BLYP gives Hf5C4O [Immm, no. 71] (remark: doubtful: it includes the strain energy of another functional's geometry) an E_f of -1.4 eV per atom. GGA-PBEsol predicts that Ni5Co2SiGe3 [P3m1] (+1.8% shear strain between [1-100] and [11-20]) has a density of states within about 0.4 eV of the Fermi energy of 0.662 states/eV per atom, a strain energy per atom of 0.735 meV atom⁻¹ and a shear stress of 1.118 GPa. PET-MAD-S 1.6 (machine-learned potential) predicts that Rb2N2F [C2/m, no. 12] (sheared by +2.4% between the [001] and [010] axes) has a strain energy per atom of 0.560 meV atom⁻¹ and a shear stress of 0.315 GPa. PET-OMat-S (machine-learned potential) gives LaYAl2 [Fm-3m, no. 225] a minimum optical phonon frequency ω_min at the Γ point (imaginary modes negative) of 140.4 1/cm. MACE-MPA-0 (machine-learned potential) predicts that NaNbTe2 [P-6m2, no. 187] has a Hill-averaged shear modulus G_H of 27.64 GPa, an aggregate Young's modulus Y (VRH) of 68.86 GPa, a c11 of 87.53 GPa, a c12 of 23.25 GPa, a c13 of 24.27 GPa and a c33 of 87.71 GPa. SCAN gives L10 FePt a net magnetic moment μ of 1.7 μB/atom. In the lab, it shows a net moment of 1.7 μB/atom. GGA-PBEsol gives Au2InGaS4 [P222_1, no. 17] a mean atomic volume of 22 Å3/atom. HSE06 hybrid DFT gives Ba2BiNbO6 [C2/m, no. 12] a computed energy gap of 3.0 eV. Measurements on Ba2BiNbO6 (double perovskite, R-3) find a band gap of 2.8 eV (film, 300 K, UV-vis-NIR absorption).